DFT-r2SCAN gives InMn7N2 in P4/mmm a volume of 13.0 Å³/atom.
DFT-r2SCAN predicts that PtY4 in I4/m has a volume of 28.6 Å³/atom.
r2SCAN+rVV10 predicts that AgBr6RbTi in P312 has a volume of 33.9 Å³/atom.
DFT-r2SCAN predicts that Ba2Ga3In4Pd in P-4m2 has a volume of 25.9 Å³/atom.
DFT-r2SCAN gives Co8HfY3 in R3m a volume of 15.0 Å³/atom.
DFT-r2SCAN predicts that In6IrSr in Pmma has a volume of 24.8 Å³/atom.
DFT-r2SCAN predicts that GdH3O12S3 in P63 has a volume of 11.3 Å³/atom.
DFT-r2SCAN predicts that AmFr2O4 in I4/mmm has a volume of 21.5 Å³/atom.
DFT-r2SCAN predicts that CuPd3Sn4Y2 in P-4m2 has a volume of 21.3 Å³/atom.
r2SCAN+rVV10 gives NaSc3Cl8 in R-3m a volume of 23.6 Å³/atom.
r2SCAN+rVV10 gives BiCuSe3 in C2/m a volume of 26.6 Å³/atom.
r2SCAN+rVV10 gives Cl4Np in C2/m a volume of 26.7 Å³/atom. Experiment gives Cl4Np (I41/amd) a volume of 25.38 Å³/atom (diffraction).
DFT-r2SCAN predicts that Ga2TeY4 in I-42d has a volume of 26.3 Å³/atom.
DFT-r2SCAN predicts that Ag3BaMg2 in Cmcm has a volume of 25.1 Å³/atom.
r2SCAN+rVV10 predicts that Li2Ge3Br8 in C2/m has a volume of 26.8 Å³/atom.
DFT-r2SCAN gives AsBaHLi2 in Cmcm a volume of 18.8 Å³/atom.
r2SCAN+rVV10 predicts that C34H18O20Sr5 in P-1 has a volume of 10.9 Å³/atom.
DFT-r2SCAN gives MgMnCu4In2 in P4/mmm a volume of 15.2 Å³/atom.
r2SCAN+U predicts that CaCl6NaNp in P-31c has a volume of 29.1 Å³/atom.
DFT-r2SCAN gives FeCo7 in Fm-3m a volume of 11.0 Å³/atom.
r2SCAN+rVV10 gives C13H11ClN2O2 in P-1 a volume of 9.6 Å³/atom.
DFT-r2SCAN gives Ti4AsPN2 in P-6m2 a volume of 12.5 Å³/atom.
DFT-r2SCAN gives Ca2Ga2Pd in C2/m a volume of 22.6 Å³/atom.
r2SCAN+rVV10 gives CeCs2Se4Sn in P2/m a volume of 33.6 Å³/atom.
DFT-r2SCAN gives Cs2GaH6Mn in P-3m1 a volume of 15.7 Å³/atom.
DFT-r2SCAN gives Cu4MgZr3 in I4/mmm a volume of 16.7 Å³/atom.
DFT-r2SCAN gives C40 Ge2Ta in P6422 a volume of 16.0 Å³/atom. When it is measured, the volume is 15.79 Å³/atom (diffraction).
r2SCAN+rVV10 predicts that C7H7Cl2N in P21/c has a volume of 10.6 Å³/atom.
DFT-r2SCAN predicts that BaCu2F7 in C2/c has a volume of 12.7 Å³/atom.
r2SCAN+U+rVV10 predicts that NaTl3Mn2Cl8 in P-3m1 has a volume of 28.4 Å³/atom.
DFT-r2SCAN gives Pd2Pt5Sn in Pbam a volume of 15.7 Å³/atom.
DFT-r2SCAN predicts that Ge2PdY in Immm has a volume of 19.3 Å³/atom.